Simulation summary

GGA-PBEsol gives Pd3Zn3SnGe (space group Pm) (+3.6% biaxial strain in the (001) plane) a DOS within ~0.2 eV of EF of 0.325 states/eV per atom, a strain energy of 15.21 meV per atom and an average in-plane stress (σxx + σyy)/2 (tensile > 0) of 4.584 GPa. HSE06@PBE gives 1T-HfSe2 (space group P-3m1) (-1.6% uniaxial strain along [11-20]) a calculated bandgap energy of 0.8 eV. When unstrained HfSe2 (P-3m1) is measured, the band gap is 1.1 eV. GGA-PBE gives Ca2AlTaO6 (space group P4/mmm) (on the lattice of Pb2AlTaO6) a lowest optical phonon frequency at Γ (imaginary shown as negative) of -66.15 cm⁻¹, a mean electronic dielectric constant ε∞ of 4.570, a n∞ (orientational average) of 2.138 and a refractive index difference ne − no of -0.035. DFT-LDA predicts that ordered Ge0.25Si0.75O2 (space group P3) has a mean atomic volume of 16 Å³/atom. HSE06@PBE gives SrSnHf2O6 (space group P4/mmm) (at 2 GPa) a calculated smallest valence-to-conduction band gap at the same k-point of 4.173 eV. DFT-LDA gives ordered VS0.5Se1.5 (space group P3m1) (+2% biaxial strain in the (0001) plane, other dimensions held) a magnetization M of 0.2 μB/atom. DFT-LDA predicts that Sn4C3Ge (space group P3m1) (-1% uniaxial strain along [1-100]) has a calculated bandgap energy of 0.0 eV. DFT-LDA predicts that Li2TaOsSe6 (space group R3) has a density of states at the Fermi level of 0.727 states/eV per atom. SevenNet-l3i5+D3(BJ) (machine-learned potential) gives SrPbTiSnO6 (space group P4mm) a mean atomic volume of 13 Å³/atom. DFT-LDA gives In2GaAs3 (space group P3m1) a volumetric mass density of 5.646 g/cc, a mean nearest-neighbour (NN) spacing of 2.520 angstrom, a lattice parameter a of 4.169 angstrom, a lattice parameter c of 10.24 angstrom and a mean As-site bond distance (CN = 4) of 2.557 angstrom. GGA-PBEsol gives Ag3InS2 (space group Ibam) a mean atomic volume of 24 Å³/atom. GLLB-SC predicts that ordered AlP0.5As0.5 (space group R3m) (+1.2% biaxial strain in the (0001) plane) has a calculated smallest valence-to-conduction band gap at the same k-point of 3.304 eV. r²SCAN+D3(BJ) predicts that AsCl3 (space group P212121) (-1% uniaxial strain along [001]) has a longest Cl–neighbour distance in the first coordination sphere of 2.198 angstrom and a mean transverse normal strain of 0.261 %. DFT-LDA gives VSnSe4 (space group P2/m) (-4.5% uniaxial strain along [010]) a DOS within ~0.4 eV of EF of 0.542 states/eV per atom and a largest on-site spin moment of 0.758 μ_B. GGA-PBE gives Zn5Hg2SeTe6 (space group Imm2) a mean atomic volume of 30 Å³/atom. GGA-PBEsol predicts that YTl3 (space group Pm-3m) (on the lattice of YIn3) has a DOS within ~0.2 eV of EF of 0.422 states/eV per atom, a Drude plasma energy ħω_p averaged over directions of 6.646 eV and an orientation-averaged ρλ product of 11.06 10⁻¹⁶ Ω m².